First-principles data

[HSE06+D3] SrSiP2 (I4/mcm): formation energy = -0.81 eV per atom
[r2SCAN+rVV10] KNa2BP2 (C2/m): formation energy = -0.47 eV per atom
[DFT (r2SCAN)] CuAs3 (Im-3m): formation energy = 0.20 eV per atom
[DFT (r2SCAN)] WC-type zirconium monotelluride: formation energy = -1.04 eV per atom
[DFT (r2SCAN)] Re3Ge3As4 (Im-3m): formation energy = 0.00 eV per atom
[optB86b-vdW] K2NbOBr5 (Imm2): formation energy = -1.59 eV per atom
[DFT (r2SCAN)] LiDyIn2F6 (R3m): formation energy = -3.05 eV per atom
[DFT (r2SCAN)] RbAlF4 (rubidium tetrafluoroaluminate) (Ima2): formation energy = -3.65 eV per atom
[DFT (r2SCAN)] NaPaKr2Cl6 (Fm-3m): formation energy = -1.71 eV per atom
[DFT (r2SCAN)] Hg3S2F2 (I213): formation energy = -0.90 eV per atom
[HSE06+D3] beta-NaFeO2-type lithium indium disulfide: formation energy = -1.10 eV per atom
[BEEF-vdW] KSrMoN3 (Cc): formation energy = -0.68 eV per atom
[r2SCAN+D4] HgMoO4 (Pmn21): formation energy = -1.53 eV per atom
[DFT (r2SCAN)] ordered BSe0.5S0.5 (P6_3mc): formation energy = -0.32 eV per atom
[DFT (r2SCAN)] TlPbO3 (R3c): formation energy = -0.85 eV per atom
[r2SCAN+rVV10] rhombohedral potassium iodate: formation energy = -1.04 eV per atom [measured: KIO3 (P1): formation enthalpy -508.2 kJ/mol (298 K)]
[DFT (PBE)] RhBi2 (I4/mcm): formation energy = -0.09 eV per atom
[hybrid DFT (HSE06)] HfSiO4 (I41/amd): formation energy = -3.31 eV per atom [measured: formation enthalpy -3.542 eV/atom (powder, 298 K, drop solution calorimetry)]
[DFT (r2SCAN)] LaMg4Cu (P-62m): formation energy = -0.13 eV per atom
[DFT (r2SCAN)] PdAs2H (Pmna): formation energy = -0.06 eV per atom
[r2SCAN+rVV10] Ba3SnSi2O9 (C2/c): formation energy = -2.93 eV per atom
[r2SCAN+rVV10] AgScSe2 (P3m1): formation energy = -1.25 eV per atom
[vdW-DF3-opt2] BiTe2 (P-3m1): formation energy = -0.12 eV per atom
[DFT (r2SCAN)] LaAgO2 (R-3m): formation energy = -2.37 eV per atom
[DFT (r2SCAN)] Pd3HgPbSe2 (R-3m): formation energy = -0.39 eV per atom
[DFT (r2SCAN)] ordered InI0.5Br0.5 (C2/m): formation energy = -0.65 eV per atom
[rev-vdW-DF2] NiAs-type titanium monoarsenide: formation energy = -0.95 eV per atom
[r2SCAN+rVV10] CuPtAsS2 (Cmc2_1): formation energy = -0.48 eV per atom
[r2SCAN+rVV10] TlBi (Pmma): formation energy = 0.00 eV per atom
[DFT (r2SCAN)] CaIr2In7 (I4/mmm): formation energy = -0.35 eV per atom
[DFT (r2SCAN)] RaAu (Fm-3m): formation energy = -0.71 eV per atom
[r2SCAN+rVV10] Pb2SnF6 (Cmcm): formation energy = -2.51 eV per atom